With HSE06 hybrid DFT, we obtain for a neutral Cs vacancy defect in Cs2H4Mg (space group No. 139) (63-atom cell) a computed widest gap near the Fermi level of 4.011 eV and a computed gap between filled and empty levels of 0.000 eV.

Calculations on ordered Cd0.5Zn0.5S0.25Te0.75 (space group No. 6) with HSE06 hybrid DFT yield a computed widest gap near the Fermi level of 1.607 eV and a computed gap between filled and empty levels of 1.607 eV.

Measurements on undoped Mg3O8V2 (Cmce) find an optical gap of 3.85 eV (fundamental absorption boundary, optical absorption). With DFT (PBEsol), we obtain for a Co dopant on a vanadium site in Mg3O8V2 (space group No. 64) (1 in 4) (remark: doubtful) a computed widest gap near the Fermi level of 1.253 eV.

Calculations on a Ni dopant on an Ag site (site 1 of 3) in ordered Ag3Ta0.5Nb0.5Te4 (space group No. 115) (1 in 12) with DSH (remark: doubtful) yield a computed widest gap near the Fermi level of 2.146 eV and a computed gap between filled and empty levels of 2.146 eV.

With sX-LDA, we obtain for a Se dopant on a Br site in a sheet of Br3Sc (16.7% Se) a computed widest gap near the Fermi level of 1.982 eV, a computed gap between filled and empty levels of 1.452 eV, a net spin moment of the cell of 1 μB and a largest spin moment on one atom of 0.585 μB.

In experiments on undoped CuGaS2 (chalcopyrite, I-42d), the band gap is 2.49 eV (direct). With DFT (PBEsol), we obtain for Cd substituting for Ga in chalcopyrite CuGaS2 (space group I-42d) (1 in 8) a computed widest gap near the Fermi level of 0.735 eV and a computed gap between filled and empty levels of 0.000 eV.

Calculations on Se substituting for Te in a sheet of GeTe (11.1% Se) with DFT-LDA yield a computed widest gap near the Fermi level of 1.790 eV and a computed gap between filled and empty levels of 1.790 eV.

As measured, undoped CdSe0.2Te0.8 (alloy, F-43m) has a band gap of 1.43 eV (photoluminescence). Calculations on a S dopant on a Te site (site 2 of 2) in ordered CdSe0.2Te0.8 (space group No. 8) (1 in 12) with B3LYP yield a computed widest gap near the Fermi level of 1.580 eV and a computed gap between filled and empty levels of 1.580 eV.

Calculations on ordered Ge0.5Si0.5O2 (space group No. 17) with HSE06 hybrid DFT yield a computed widest gap near the Fermi level of 6.516 eV and a computed gap between filled and empty levels of 6.516 eV.

With MS2, we obtain for Al8As3Sb5 (space group Pm) a computed widest gap near the Fermi level of 1.177 eV and a computed gap between filled and empty levels of 1.177 eV.

Calculations on S3Tl2Zr (space group No. 11) with r2SCAN+rVV10+SOC yield a computed widest gap near the Fermi level of 0.989 eV and a computed gap between filled and empty levels of 0.989 eV.

Calculations on Ta substituting for Mg in MgC2 (space group P42/mnm) (1 in 16) with HSE06 hybrid DFT yield a computed widest gap near the Fermi level of 2.183 eV, a computed gap between filled and empty levels of 1.046 eV and a net spin moment of the cell of 1 μB.

With DFT-LDA, we obtain for BrCuI3In (space group No. 1) a computed widest gap near the Fermi level of 1.299 eV and a computed gap between filled and empty levels of 1.299 eV.

Calculations on a Cs dopant on a Fr site in ClFr2H (space group No. 166) (1 in 14) with DSH yield a computed widest gap near the Fermi level of 5.598 eV and a computed gap between filled and empty levels of 5.598 eV.

Calculations on a Ca dopant on an Y site in F3Y (space group No. 165) (1 in 6) with r2SCAN+D3(BJ) yield a computed widest gap near the Fermi level of 8.398 eV and a computed gap between filled and empty levels of 0.000 eV.

With r2SCAN+rVV10, we obtain for a Sr dopant on a Cs site in Cl6Cs2Ru (space group No. 225) (1 in 8) (remark: doubtful: the cells may be in different spin or electronic states, so their differences needn't come from the stated change) a computed widest gap near the Fermi level of 0.828 eV and a computed gap between filled and empty levels of 0.000 eV.